At the r2SCAN+U level, NiGe(OH)₆ in No. 4 shows a cell volume per atom of 7.2 Å3/atom. At the r2SCAN+rVV10 level, Al8As6S3 in Cmc21 shows a bulk elastic modulus of 60 GPa. According to r2SCAN meta-GGA, the (303̄2) facet of Ni₃Pt₃GeSi₂ in No. 189 (without spin polarization) has a workfunction of 4.88 eV. According to r2SCAN meta-GGA, CrZr₁₅O₆N₁₈ in No. 146 has a cell volume per atom of 12.9 Å3/atom. At the r2SCAN+rVV10 level, LaGaN in Cmcm shows a cell volume per atom of 18.0 Å3/atom. According to r2SCAN meta-GGA, Al₂Zr₂P₂F₇ in No. 139 has an E_f of -3.13 eV per atom. At the r2SCAN meta-GGA level, KBa₃Si₅B₇O₂₄ in No. 143 shows a cell volume per atom of 11.7 Å3/atom. According to r2SCAN meta-GGA, Gd₆CrO₁₂ in No. 148 (remark: the magnetic order is undecided) has a net spin moment of 0.00 μB per atom. At the r2SCAN meta-GGA level, Ni₃Pd in No. 129 shows a rigidity modulus of 85 GPa and an E-modulus of 224 GPa. According to HSE06 hybrid DFT, CaDy₂O₄ in No. 227 (remark: 4f levels left out) has a calculated bandgap of 5.67 eV. According to HSE06 hybrid DFT, barium monotelluride in No. 221 has a calculated bandgap of 1.45 eV. According to r2SCAN meta-GGA, BaCaLuSi₂O₂N₂F₅ in No. 82 has a cell volume per atom of 13.1 Å3/atom. At the r2SCAN meta-GGA level, Ta4C3N in Pm-3m shows a net spin moment of 0.00 μB per atom. According to r2SCAN+rVV10, Sr₂Ca₂GeTe₂ in No. 43 has a calculated density of 4.40 g/cm³, a signed distance to the hull of all other phases (positive above) of 103 meV atom⁻¹ and a cohesive energy (E_coh) of 3.86 eV per atom. According to HSE06 hybrid DFT, AgAu₂Sc₆Ga₃O₁₅ in No. 36 has a calculated bandgap of 3.13 eV. At the HSE06 hybrid DFT level, SiAs₄Te₇ in No. 164 shows a calculated minimum vertical gap between the valence and conduction bands of 0.38 eV. According to HSE06 hybrid DFT, antifluorite dilithium telluride has a calculated bandgap of 3.18 eV. At the r2SCAN+U level, MgVP₄O₁₂ in No. 15 shows a calculated density of 2.99 g/cm³ and a signed distance to the hull of all other phases (positive above) of 8 meV atom⁻¹. According to r2SCAN meta-GGA, CsTa₁₂Ge₃C₆Cl₆ in No. 189 has a rigidity modulus of 29 GPa and an E-modulus of 77 GPa. According to r2SCAN meta-GGA, Al₃BC in No. 194 has a cell volume per atom of 12.1 Å3/atom. According to r2SCAN meta-GGA, Cu₃GeS₄ in No. 121 has an E_f of -0.43 eV per atom. At the r2SCAN meta-GGA level, Na₁₂B₃N₇ in No. 1 shows a cell volume per atom of 14.5 Å3/atom. At the a fit to the RPA's screening (on r2SCAN's bands) level, Li4Sr3CaGa3AlN8 in P-1 shows an inverse screening length μ of 1.33 Å⁻¹. In experiments on GeO2 (rutile, P42/mnm), the band gap is 4.68 eV (10 K, optical absorption). According to DD-r2SCANH with spin-orbit coupling, α-PbO2-type germanium(IV) oxide has a calculated bandgap of 5.25 eV. According to r2SCAN meta-GGA, Ba₉Nb₇F₅₃ in No. 1 has a net spin moment of 0.00 μB per atom. At the r2SCAN meta-GGA level, NiHfS2 in P21/m shows an E_f of -1.29 eV per atom. According to r2SCAN+U, CuCoO2 in C2/m has an E_f of -1.01 eV per atom. According to r2SCAN meta-GGA, Li₂Zn₆Al₁₅TaO₃₂ in No. 166 has a net spin moment of 0.00 μB per atom. According to r2SCAN+U, BaLaNiPaO₆ in No. 7 has a bulk elastic modulus of 130 GPa. At the r2SCAN meta-GGA level, Ta₃Ni₄Pt₂ in No. 71 shows a calculated density of 15.34 g/cm³, a signed distance to the hull of all other phases (positive above) of 14 meV atom⁻¹, a cohesive energy (E_coh) of 6.47 eV per atom and an electronic density of states at the Fermi level N(EF) of 0.38 per eV per atom. At the r2SCAN meta-GGA level, Fe₅ZnB₂ in No. 140 shows a bulk elastic modulus of 185 GPa. According to r2SCAN meta-GGA, the (112) facet of scandium monocarbide in No. 62 has a workfunction of 3.51 eV.